Compound; Space group; System; Theory; Remark; Volume [Å³ per atom]; measured
CI2OS; P21/c; -; rVV10; -; 28; -
ordered Sc2Sn0.5Si0.5S; I-4m2; -; GGA-PBEsol; -; 20; -
Li5PSe; P4/mmm; -; DFT-LDA; -; 14; -
Ba4SrCdN2Bi2; Cmmm; -; GGA-PBEsol; -; 30; -
Ta2WMoSe8; P-6m2; -1.6% uniaxial strain along [11-20]; rev-vdW-DF2; -; 21; -
Be3N2; P63/mmc; +1.5% biaxial strain in the (0001) plane; GGA-PBEsol; -; 7; unstrained Be3N2 (Ia-3): volume 6.75 Å³/atom (diffraction)
PbHgSe2; Amm2; at 1 GPa; r2SCAN+rVV10; -; 26; -
gamma-gallium monoselenide; -; +0.8% uniaxial strain along [1-100]; PET-OMat-S+D3(BJ) (machine-learned potential); -; 25; unstrained GaSe (P63/mmc): volume 24.24 Å³/atom (diffraction)
ordered AgGe0.5Si0.5Te2; Fmm2; -; HSE; -; 31; -
Nb7Ni; R-3m; +1% uniaxial strain along [11-20]; PET-OMat-S (machine-learned potential); -; 17; -
B2Al2P3Sb; Cm; -; PBEsol+D3; -; 17; -
Ba2BiCl; R-3m; -; r2SCAN+rVV10; -; 39; -
monoclinic silver antimony disulfide; C2/c; +1.2% biaxial strain in the (100) plane; GGA-PBEsol; -; 22; unstrained AgSbS2 (C2/c): volume 23.17 Å³/atom (diffraction)
Fe2Co3Zn; P-3m1; -; MACE-MPA-0 (machine-learned potential); -; 12; -
YAlCl6; C2; -2% biaxial strain in the (001) plane; r2SCAN+D3(BJ); -; 25; -
AgAlSe2O8; C2/m; -; HSE; -; 14; -
AgS2TaO7; Cmcm; +1.6% biaxial strain in the (100) plane; r2SCAN+D3(BJ); -; 14; -
WFeCo6; P4/mmm; -; r²SCAN; "not the ground state; doubtful"; 11; -
ZrSi4C3Ge2; Imm2; -; r2SCAN+rVV10; -; 15; -
V2Ta5; I4/mmm; -; r²SCAN; -; 17; -
Y6Ir3CoNi2Zn3; Imm2; -0.75% uniaxial strain along [001]; r²SCAN; -; 19; -
Ta2Se5; Pmmn; -; HSE06+D3(BJ); -; 30; -
potassium lanthanum sulfide; R-3m; -; HSE; -; 29; volume 28.79 Å³/atom (300 K, diffraction)
C14 Laves phase TiCr2; -; at 6 GPa; r2SCAN+rVV10; -; 13; TiCr2 (P63/mmc) at ambient pressure: volume 14.05 Å³/atom (diffraction)